Calculated properties

Q: What does r²SCAN give for orthorhombic AlBMg2O5 (#55)?
A: The ratio of bulk to shear moduli (K/G) is 1.78, the P-wave velocity VP is 9.62 km/s, the transverse speed of sound is 5.46 km/s, the mean sound velocity vm is 6.07 km/s, the TD is 871 K and the minimal lattice thermal conductivity (k_min) is 2.7 W/m·K.

Task: estimate the r²SCAN result for tetragonal Ga3Rh4Ti (#123) (remark: metallic, and in good metals electrons carry most of the heat).
Answer: ratio of bulk to shear moduli (K/G) 3.25, P-wave velocity VP 5.47 km/s, transverse speed of sound 2.56 km/s, mean sound velocity vm 2.88 km/s, TD 358 K and minimal lattice thermal conductivity (k_min) 1.0 W/m·K

Task: estimate the r²SCAN result for monoclinic gallium niobate (#12).
Answer: ratio of bulk to shear moduli (K/G) 2.79, P-wave velocity VP 7.43 km/s, transverse speed of sound 3.65 km/s, mean sound velocity vm 4.10 km/s, TD 527 K and minimal lattice thermal conductivity (k_min) 1.5 W/m·K

Q: What does r²SCAN give for monoclinic HK3O8S2 (#15)?
A: The ratio of bulk to shear moduli (K/G) is 1.95, the P-wave velocity VP is 4.33 km/s, the transverse speed of sound is 2.39 km/s, the mean sound velocity vm is 2.66 km/s, the TD is 329 K and the minimal lattice thermal conductivity (k_min) is 0.87 W/m·K.

Task: estimate the r²SCAN result for orthorhombic As2NaNiRb (#63).
Answer: ratio of bulk to shear moduli (K/G) 1.56, P-wave velocity VP 3.49 km/s, transverse speed of sound 2.05 km/s, mean sound velocity vm 2.27 km/s, TD 234 K and minimal lattice thermal conductivity (k_min) 0.51 W/m·K

Task: estimate the r²SCAN result for orthorhombic KO8TaV2 (#62).
Answer: ratio of bulk to shear moduli (K/G) 1.48, P-wave velocity VP 3.54 km/s, transverse speed of sound 2.11 km/s, mean sound velocity vm 2.34 km/s, TD 281 K and minimal lattice thermal conductivity (k_min) 0.71 W/m·K

Q: What does r²SCAN give for tetragonal BGaLa2Pt6 (#107) (remark: metallic, and in good metals electrons carry most of the heat)?
A: The ratio of bulk to shear moduli (K/G) is 3.08, the P-wave velocity VP is 3.94 km/s, the transverse speed of sound is 1.87 km/s, the mean sound velocity vm is 2.11 km/s, the TD is 238 K and the minimal lattice thermal conductivity (k_min) is 0.62 W/m·K.

Q: What does r²SCAN give for orthorhombic Cr3Ni2Rh3 (#71) (remark: metallic, and in good metals electrons carry most of the heat)?
A: The ratio of bulk to shear moduli (K/G) is 1.82, the P-wave velocity VP is 5.99 km/s, the transverse speed of sound is 3.37 km/s, the mean sound velocity vm is 3.75 km/s, the TD is 478 K and the minimal lattice thermal conductivity (k_min) is 1.3 W/m·K.

Q: What does r2SCAN+U give for CaLaFeO4 (I4mm)?
A: The ratio of bulk to shear moduli (K/G) is 2.16, the P-wave velocity VP is 6.83 km/s, the transverse speed of sound is 3.65 km/s, the mean sound velocity vm is 4.08 km/s, the TD is 516 K and the minimal lattice thermal conductivity (k_min) is 1.4 W/m·K.

Task: estimate the r²SCAN result for LaFeCoB2 (I-4m2) (remark: metallic, and in good metals electrons carry most of the heat).
Answer: ratio of bulk to shear moduli (K/G) 1.83, P-wave velocity VP 5.97 km/s, transverse speed of sound 3.36 km/s, mean sound velocity vm 3.73 km/s, TD 468 K and minimal lattice thermal conductivity (k_min) 1.3 W/m·K

Task: estimate the r²SCAN result for hexagonal AsMoTi (#189) (remark: metallic, and in good metals electrons carry most of the heat).
Answer: ratio of bulk to shear moduli (K/G) 2.14, P-wave velocity VP 6.39 km/s, transverse speed of sound 3.43 km/s, mean sound velocity vm 3.83 km/s, TD 457 K and minimal lattice thermal conductivity (k_min) 1.2 W/m·K

Q: What does r²SCAN give for tetragonal Ga3Pd4SnY2 (#115) (remark: metallic, and in good metals electrons carry most of the heat)?
A: The ratio of bulk to shear moduli (K/G) is 3.87, the P-wave velocity VP is 4.34 km/s, the transverse speed of sound is 1.90 km/s, the mean sound velocity vm is 2.15 km/s, the TD is 240 K and the minimal lattice thermal conductivity (k_min) is 0.64 W/m·K.

Task: estimate the r2SCAN+rVV10 result for monoclinic Br6In2Th (#15).
Answer: ratio of bulk to shear moduli (K/G) 2.28, P-wave velocity VP 2.46 km/s, transverse speed of sound 1.29 km/s, mean sound velocity vm 1.45 km/s, TD 136 K and minimal lattice thermal conductivity (k_min) 0.28 W/m·K

Task: estimate the r²SCAN result for monoclinic AgBa2In (#11) (remark: metallic, and in good metals electrons carry most of the heat).
Answer: ratio of bulk to shear moduli (K/G) 2.47, P-wave velocity VP 2.61 km/s, transverse speed of sound 1.34 km/s, mean sound velocity vm 1.50 km/s, TD 131 K and minimal lattice thermal conductivity (k_min) 0.26 W/m·K

Task: estimate the r2SCAN+rVV10 result for monoclinic C8H18Cu2I2N2 (#14).
Answer: ratio of bulk to shear moduli (K/G) 2.78, P-wave velocity VP 2.56 km/s, transverse speed of sound 1.26 km/s, mean sound velocity vm 1.42 km/s, TD 192 K and minimal lattice thermal conductivity (k_min) 0.59 W/m·K

Task: estimate the r2SCAN+rVV10 result for monoclinic HfS4Sb (#12) (remark: metallic, and in good metals electrons carry most of the heat).
Answer: ratio of bulk to shear moduli (K/G) 1.57, P-wave velocity VP 3.59 km/s, transverse speed of sound 2.11 km/s, mean sound velocity vm 2.34 km/s, TD 244 K and minimal lattice thermal conductivity (k_min) 0.53 W/m·K

Task: estimate the r²SCAN result for monoclinic Au2InSr2 (#15) (remark: metallic, and in good metals electrons carry most of the heat).
Answer: ratio of bulk to shear moduli (K/G) 2.70, P-wave velocity VP 2.93 km/s, transverse speed of sound 1.46 km/s, mean sound velocity vm 1.63 km/s, TD 161 K and minimal lattice thermal conductivity (k_min) 0.36 W/m·K

Task: estimate the r2SCAN+U result for tetragonal GaMgO4V (#91).
Answer: ratio of bulk to shear moduli (K/G) 2.04, P-wave velocity VP 8.15 km/s, transverse speed of sound 4.43 km/s, mean sound velocity vm 4.95 km/s, TD 677 K and minimal lattice thermal conductivity (k_min) 2.0 W/m·K

Task: estimate the r²SCAN result for CaMg4Au5 (P4/mmm) (remark: metallic, and in good metals electrons carry most of the heat).
Answer: ratio of bulk to shear moduli (K/G) 2.80, P-wave velocity VP 3.50 km/s, transverse speed of sound 1.72 km/s, mean sound velocity vm 1.93 km/s, TD 217 K and minimal lattice thermal conductivity (k_min) 0.55 W/m·K

Q: What does r2SCAN+rVV10 give for tetragonal Ba4InSb4 (#137) (remark: metallic, and in good metals electrons carry most of the heat)?
A: The ratio of bulk to shear moduli (K/G) is 2.40, the P-wave velocity VP is 3.14 km/s, the transverse speed of sound is 1.62 km/s, the mean sound velocity vm is 1.82 km/s, the TD is 157 K and the minimal lattice thermal conductivity (k_min) is 0.30 W/m·K.

Task: estimate the r²SCAN result for hexagonal ordered Na0.5Li0.5O (#194).
Answer: ratio of bulk to shear moduli (K/G) 1.53, P-wave velocity VP 7.10 km/s, transverse speed of sound 4.19 km/s, mean sound velocity vm 4.64 km/s, TD 641 K and minimal lattice thermal conductivity (k_min) 1.9 W/m·K

Task: estimate the r2SCAN+rVV10 result for monoclinic C4H6O2N2 (#14).
Answer: ratio of bulk to shear moduli (K/G) 2.20, P-wave velocity VP 4.62 km/s, transverse speed of sound 2.46 km/s, mean sound velocity vm 2.75 km/s, TD 411 K and minimal lattice thermal conductivity (k_min) 1.3 W/m·K

Q: What does r²SCAN give for tetragonal GeIr4MgZn2 (#123) (remark: metallic, and in good metals electrons carry most of the heat)?
A: The ratio of bulk to shear moduli (K/G) is 2.07, the P-wave velocity VP is 4.89 km/s, the transverse speed of sound is 2.65 km/s, the mean sound velocity vm is 2.96 km/s, the TD is 367 K and the minimal lattice thermal conductivity (k_min) is 0.98 W/m·K.

Q: What does r²SCAN give for monoclinic ruthenium(IV) oxide (#12)?
A: The ratio of bulk to shear moduli (K/G) is 2.71, the P-wave velocity VP is 6.39 km/s, the transverse speed of sound is 3.18 km/s, the mean sound velocity vm is 3.56 km/s, the TD is 475 K and the minimal lattice thermal conductivity (k_min) is 1.4 W/m·K.
In experiments on RuO2 (P42/mnm), the Debye temperature is 569 K (single crystal, calorimetric, T^3 term of specific heat).